Calculated properties

formula, space group, system, theory, remark, result, observed
TiNb2CN2, Imm2, +1.5% uniaxial strain along [001], GGA-PBEsol, -, lattice constant a 3.048 angstrom; unit cell dimension b 4.328 angstrom; unit cell dimension c 9.439 angstrom; mass density 7.301 g/cm3; mean distance to the closest neighbouring atom 2.144 angstrom; shortest Nb nearest-neighbour distance 2.165 angstrom, -
PbMnI4, R-3m, +1% isotropic strain within the (0001) plane, PBE+D3(BJ), -, lattice constant a 4.304 angstrom; unit cell dimension c 41.53 angstrom; mass density 5.756 g/cm3; mean distance to the closest neighbouring atom 3.073 angstrom; shortest Pb nearest-neighbour distance 3.209 angstrom; distance from Pb to its farthest first-shell neighbor 3.209 angstrom, -
In4GaP2As3, Imm2, +3% isotropic strain within the (100) plane, GGA-PBE, -, lattice constant a 4.179 angstrom; unit cell dimension b 4.377 angstrom; unit cell dimension c 30.97 angstrom; mass density 4.782 g/cm3; mean distance to the closest neighbouring atom 2.611 angstrom; shortest In nearest-neighbour distance 2.607 angstrom, -
Sm2Co3Ge, P63/mmc, -, GGA-PBE, -, lattice constant a 5.325 angstrom; unit cell dimension c 7.981 angstrom, -
FeF2, P42/mnm, -1% [110] uniaxial strain, GGA-PBEsol, not the ground state, lattice constant a 4.968 angstrom; unit cell dimension c 2.846 angstrom; mass density 4.438 g/cm3; mean distance to the closest neighbouring atom 2.009 angstrom; shortest Fe nearest-neighbour distance 2.002 angstrom; distance from Fe to its farthest first-shell neighbor 2.075 angstrom, "unstrained FeF2 (rutile, P42/mnm): a = 4.697, c = 3.309 Å, density = 4.28 g/cm³"
AlGaCO, R3m, at 20 GPa, GGA-PBEsol, -, lattice constant a 3.167 angstrom; unit cell dimension c 14.59 angstrom; mass density 4.903 g/cm3; mean distance to the closest neighbouring atom 1.875 angstrom, -
Sr2N, R-3m, -0.5% [0001] uniaxial strain, GGA-PBEsol, doubtful: the cell may not be fully relaxed, lattice constant a 3.800 angstrom; mass density 3.667 g/cm3; mean distance to the closest neighbouring atom 2.582 angstrom; shortest N nearest-neighbour distance 2.582 angstrom; distance from N to its farthest first-shell neighbor 2.582 angstrom; average transverse strain 0.045 %, "unstrained Sr2N (R-3m): a = 3.85 Å, density = 3.547 g/cm³ (X-ray)"
Pd2GeBi, Cm, -, GGA-PBE, -, lattice constant a 7.059 angstrom; unit cell dimension b 8.517 angstrom; unit cell dimension c 5.431 angstrom; mass density 10.55 g/cm3; mean distance to the closest neighbouring atom 2.718 angstrom; β (conventional cell) 107.5 deg, -
GeSiAs2Cl2, C2, -, PBE+D3(BJ), -, lattice constant a 7.823 angstrom; unit cell dimension b 11.04 angstrom; unit cell dimension c 5.168 angstrom; mass density 3.032 g/cm3; mean distance to the closest neighbouring atom 2.179 angstrom; β (conventional cell) 127.9 deg, -
WMoO6, P21, -1.5% [010] uniaxial strain, GGA-PBEsol, -, lattice constant a 3.896 angstrom; unit cell dimension b 7.476 angstrom; mass density 5.668 g/cm3; mean distance to the closest neighbouring atom 1.778 angstrom, -
Ag3Cu3Sb2, Pmm2, -, LDA, -, lattice constant a 4.246 angstrom; unit cell dimension b 5.656 angstrom; unit cell dimension c 5.450 angstrom; mass density 9.614 g/cm3; mean distance to the closest neighbouring atom 2.662 angstrom, -
rock-salt LaS, Fm-3m, -, GGA-PBEsol, -, lattice constant a 5.809 angstrom; mass density 5.794 g/cm3; mean distance to the closest neighbouring atom 2.904 angstrom, "a = 5.84 Å (rock-salt), density = 5.61 g/cm³ (cubic, 298 K)"